We ran DFT-HSE06 on cubic BaZrO3 (Pm-3m) and found that its calculated Eg is 4.71 eV. Experimentally, it has a band gap of 5.0 eV (perovskite, powder, optical spectroscopy).

We ran HSE06+D3 on an isolated sheet of BSe (double layer, interlayer rotation 180°, Se–Se eclipsed across the interface) and found that its calculated Eg is 3.42 eV.

When Mn₂VSi (F4̄3m) is calculated with HSE03 (remark: doubtful), the calculated Eg is 0.00 eV.

We ran DFT-HSE06 on MgTaPtAu (P4/mmm) ((2+2) SL) and found that its calculated Eg is 0.00 eV.

When Ti₆InSn (Pmm2) ((1+1) SL) is calculated with DFT-PBEsol, the calculated Eg is 0.00 eV.

When ScSbIn2O6 (R3) (2 + 2 superlattice) is calculated with OFR2, the calculated Eg is 1.46 eV.

When wurtzite HgTe (P6₃mc) is calculated with MN15-L, the calculated Eg is 0.00 eV. In experiments on HgTe (F-43m), the band gap is 0 eV (a semimetal, at an unstated temperature).

When ZrGeO₄ (Cmmm) is calculated with DFT-r2SCAN, the calculated Eg is 1.95 eV.

We ran rev-vdW-DF2 on an isolated sheet of CdBr₂ and found that its calculated Eg is 3.17 eV.

We ran DFT-PBEsol on CsZnP (P63/mmc) and found that its calculated Eg is 0.36 eV.

We ran TASK on KBaP (F4̄3m) and found that its calculated Eg is 2.54 eV.

When Ti₄Ga₂GeC (P6̄m2) ((2+2) SL) is calculated with DFT-r2SCAN, the calculated Eg is 0.00 eV.

When Sc₂SbS (R3̄m) is calculated with DFT-PBEsol, the calculated Eg is 0.00 eV.

We ran MS-B86bl on Hf₆CN (P312) and found that its calculated Eg is 0.00 eV.

We ran DFT (LDA) on Ba₂PtCuBiSb (P6̄m2) ((1+1) SL) and found that its calculated Eg is 0.00 eV.

When HgZnS₂ (Cm) is calculated with DFT-PBEsol, the calculated Eg is 0.48 eV.

We ran DFT-HSE06 on MoWB (P4/nbm) ((2+2) SL) and found that its calculated Eg is 0.00 eV.

When Fe3Pd4Ni (I4/mmm) is calculated with DFT-HSE06, the calculated Eg is 0.00 eV.

We ran DD-r2SCANH on BaSrMg₂O₈ (C2) ((2+2) SL) and found that its calculated Eg is 5.40 eV.

When Y₄C₂SeS (R3m) ((2+2) SL) is calculated with GW (G₀W₀@PBE), the calculated Eg is 0.71 eV.

We ran HISS on RhGe (Pnma) and found that its calculated Eg is 0.00 eV. In the lab, it shows a band gap of 0 eV (a metal, no gap).

We ran PBEsol+SOC on V₂FeRu (P4/mmm) ((1+1) SL) and found that its calculated Eg is 0.00 eV.

When V₅Pd (P4/mmm) is calculated with OFR2, the calculated Eg is 0.00 eV.

We ran LAK on K₂Ga₂O₂TeS (Pmm2) ((3+3) SL) and found that its calculated Eg is 0.00 eV.